First-principles data

When titanium iron hydride (Ti2FeH2) (No. 139) is calculated with r2SCAN (remark: without LO-TO splitting), the highest Γ-point phonon frequency is 1313 cm^-1.
When cubic ReO3 (uniaxial strain ε = +1.5% along [111]) is calculated with PBEsol+SOC, the calculated VBM–CBM gap is 0.00 eV. As measured, unstrained ReO3 (Pm-3m) has a band gap of 0 eV (a metal, no gap).
We ran HSE06 on InGa4P5 (R3m) (remark: doubtful: two programs disagree under PBEsol) and found that its formation energy per atom is -0.46 eV atom⁻¹.
When Ta4Rh4Ga2BiSb (No. 82) is calculated with PET-MAD-S 1.6 (machine-learned potential), the VRH shear modulus G is 74.44 GPa, the VRH Young's modulus is 195.6 GPa, the c11 is 261.5 GPa, the c12 is 132.5 GPa, the c13 is 130.8 GPa and the c33 is 263.1 GPa.
We ran PET-OMat-S (machine-learned potential) on L12 NbRu3 (Pm-3m) (-2.4% biaxial strain in the (111) plane, other dimensions held) (remark: without LO-TO splitting) and found that its highest Γ-point phonon frequency is 234 cm^-1.
We ran r2SCAN on Sc2RuPt (P4/mmm) and found that its V/N is 17.0 A^3/atom.
When intermetallic CaCdBi (No. 139) is calculated with HSE06, the calculated VBM–CBM gap is 0.00 eV.
We ran PBEsol on lithium cadmium iodide (Li2CdI4) (No. 12) and found that its bulk modulus B is 16 GPa.
We ran HSE06 on ordered MgSe0.5Te0.5 (No. 160) and found that its calculated VBM–CBM gap is 2.60 eV.
We ran HSE06 on CdZn2Te3 (P3m1) (at 1.5 GPa) and found that its lattice parameter a is 4.388 Å, its length of lattice vector c is 10.83 Å, its ρ is 5.757 g/cm^3, its average nearest-neighbor distance ⟨dNN⟩ is 2.661 Å and its mean bond length between the Te site and its 4 nearest neighbours is 2.696 Å.
When Nb3Se2Te4 (No. 156) (at 4 gigapascals) is calculated with rVV10, the electronic DOS in a window of about ±0.2 eV centered on the Fermi energy is 1.029 states/eV per atom.
When potassium rubidium silver oxide (KRbAg2O4) (No. 38) is calculated with PBEsol (remark: without LO-TO splitting), the highest Γ-point phonon frequency is 590 cm^-1.
We ran PBEsol on BaCa2Mg (Fm-3m) (remark: doubtful: two programs disagree under PBEsol) and found that its ρ(300 K) is 44.7 micro-ohm cm.
We ran r2SCAN on Al3GaO4 (P1) and found that its lowest optical-branch frequency at the BZ center (negative for an imaginary mode) is 145.4 cm^-1, its direction-averaged optical dielectric constant is 3.888 and its isotropically averaged refractive index n(λ → ∞) is 1.972.
We ran PET-OMat-S (machine-learned potential) on MgPb5SSe5 (P2/m) (+4.5% biaxial strain in the (001) plane, other dimensions held) and found that its lowest optical-branch frequency at the BZ center (negative for an imaginary mode) is -65.65 cm^-1.
When Pb4SSe2Te (No. 160) (at 6 gigapascals) is calculated with PBEsol, the V/N is 26.3 A^3/atom.
When CoRhFeGa (Pmmm) is calculated with HISS, the calculated VBM–CBM gap is 0.00 eV.
When lanthanum iridium germanide (LaIrGe) (No. 129) is calculated with r2SCAN, the calculated VBM–CBM gap is 0.00 eV. Experiment gives LaIrGe (tI12 (LaPtSi), I41md) a band gap of 0 eV (a metal, no gap).
When BSb (No. 136) is calculated with PBEsol, the V/N is 18.8 A^3/atom.
We ran PBEsol+D3(BJ) on sodium strontium arsenide (Na4SrAs2) (No. 166) (remark: doubtful: it includes the strain energy of another functional's geometry) and found that its formation energy per atom is -0.60 eV atom⁻¹.
When intermetallic SrPdAg4 (No. 187) is calculated with HSE06, the electronic DOS in a window of about ±0.2 eV centered on the Fermi energy is 0.268 states/eV per atom, the VRH shear modulus G is 31.26 GPa, the VRH Young's modulus is 81.51 GPa, the c11 is 106.2 GPa, the c12 is 47.66 GPa and the c13 is 45.03 GPa.
We ran HSE06 on intermetallic Ta5Re (No. 123) and found that its lowest optical-branch frequency at the BZ center (negative for an imaginary mode) is 80.42 cm^-1.
We ran HSE06+D3 on GeH4 (No. 217) (remark: doubtful: two programs disagree under rev-vdW-DF2) and found that its V/N is 15.7 A^3/atom.
When intermetallic BaLa2YRu (No. 123) is calculated with PBEsol, the ρλ figure of merit for basal-plane transport is 21.22 10⁻¹⁶ Ω m², the product of resistivity and electron mean free path along the c direction is 20.13 10⁻¹⁶ Ω m², the polycrystalline Poisson's ratio ν (Hill average) is 0.304, the vL (polycrystal) is 3.356 km s⁻¹, the polycrystalline shear wave velocity is 1.779 km s⁻¹ and the ΘD (elastic) is 181.9 K.